Computed values

Calculations on TiMo3 (space group Immm) with HSE03 yield an atomic volume of 15.4 Å³ per atom.
With r2SCAN, we obtain for Hf8Co (space group I4/mmm, #139) an atomic volume of 20.4 Å³ per atom.
Calculations on HfS2Br2 (space group C2/m) (+4.5% biaxial strain in the (001) plane) with HSE06+D3 yield an atomic volume of 28.6 Å³ per atom.
Calculations on 2H-NbTe2 (space group P63/mmc) with r2SCAN+D3(BJ) yield an atomic volume of 27.2 Å³ per atom. Experiment gives NbTe2 (C2/m) a volume of 26.20 Å³/atom (diffraction).
With revTPSS, we obtain for LaPbO2Br (space group I4mm, #107) an atomic volume of 22.0 Å³ per atom.
With PBEsol, we obtain for CaPt4O8 (space group R-3m, #166) an atomic volume of 14.4 Å³ per atom.
Calculations on MnIn2SnO6 (space group R3) (+1.5% biaxial strain in the (10-10) plane) with PBEsol yield an atomic volume of 12.5 Å³ per atom.
With PBEsol, we obtain for ordered GaTe0.5S0.5 (space group P4/mmm, #123) an atomic volume of 21.1 Å³ per atom.
Calculations on Mg2PbSnSe4 (space group P2/m, #10) with PET-OMat-S (machine-learned potential) yield an atomic volume of 25.0 Å³ per atom.
With Stillinger-Weber (force field), we obtain for Cd7S2Se2Te3 (space group R3m, #160) an atomic volume of 29.4 Å³ per atom.
Calculations on Ti5Mo4Ni (space group P4/mmm, #123) with MACE-MPA-0 (machine-learned potential) yield an atomic volume of 15.5 Å³ per atom.
Calculations on Zr2PtPdGa2 (space group P-6m2, #187) with r2SCAN yield an atomic volume of 17.1 Å³ per atom.